First-principles data

Formula, Space group, System, Method, Remark, Formation energy from the elements [eV per atom], experimental value
Co3Mn3O5S, "P31m, No. 157", -, GGA-PBEsol, not the ground state; doubtful, -0.77, -
AlAs (aluminum arsenide), -, -, r²SCAN, doubtful: it includes the strain energy of another functional's geometry, -0.63, "formation enthalpy -116.3 kJ/mol (zincblende, 300 K)"
AlAsGaN, "P3m1, No. 156", -, GGA-PBEsol, doubtful: it includes the strain energy of another functional's geometry, -0.34, -
MoN2V, "P-6m2, No. 187", -, GGA-PBE, doubtful: it includes the strain energy of another functional's geometry, -0.64, -
Se4SnZr, "P2/m, No. 10", -, MACE-MPA-0 (machine-learned potential), doubtful: it includes the strain energy of another functional's geometry, -0.78, -
HfSe2Te2V, "Pm, No. 6", "freestanding sheet, 1-layer", PBE+D3(BJ), -, -0.63, -
FeB-type NiY, -, -, GGA-PBEsol, -, -0.41, -
Sc6Al3InN10, Amm2, -, revPBE, doubtful: it includes the strain energy of another functional's geometry, -1.20, -
ordered W0.5Mo0.5O3, "Pmc2_1, No. 26", "freestanding sheet, 1-layer", rVV10, -, -2.13, -
ilmenite-type NaNbO3, R-3, -, GGA-PBE, -, -2.56, "NaNbO3 (orthorhombic perovskite, Pbcm): formation enthalpy -1299 kJ/mol (powder, 298 K, oxide melt solution calorimetry with thermochemical cycle)"
Si5Sn, "Imm2, No. 44", -, PW91, doubtful: it includes the strain energy of another functional's geometry, 0.08, -
TaNbVN3, Amm2, -, r²SCAN, -, -1.32, -